Simulation summary

## cubic BaTiO₃
AM05 results
volume: 13 Å³ per atom
experiment: volume = 12.86 Å³/atom (diffraction)

## tetragonal SmPd₂Ga₂ (I4/mmm), (110) biaxial strain, ε∥ = +2%, ε⊥ = 0
LDA (VWN) results
net moment: 1.2 μB per atom

## 3R graphite (C)
rev-vdW-DF2 results
elastic constant C44: 5.54 GPa

## tetragonal YNi₂B₂C (I4/mmm)
DFT (PBEsol) results
energy of formation: -0.6 eV per atom

## monoclinic FeCoB₂ (P2₁/m), under uniaxial strain of +1.5% in the [010] direction
DFT (PBE) results
lattice constant a: 3.944 Å
lattice constant b: 3.054 Å
lattice constant c: 5.236 Å
density: 7.184 g/cm³
mean distance to the nearest neighbour: 1.962 Å
shortest distance from B to its first shell of neighbours: 1.826 Å

## trigonal In₃Sc₃B₂N₈ (P3m1), in the In₃Ga₃B₂N₈ lattice
RPBE results
calculated band gap: 0.9 eV

## trigonal Bi₂Se (P3̄m1), (101̄0) in-plane biaxial strain of +1.2%
DFT (PBEsol) results
density of states within about 0.4 eV of the Fermi level: 0.426 states/eV per atom
energy relative to the unstrained cell: 1.588 meV/atom
mean in-plane stress, positive in tension: 0.704 GPa

## trigonal MgHgO₂ (P3m1)
DFT (PBEsol) results
energy of formation: -1.4 eV per atom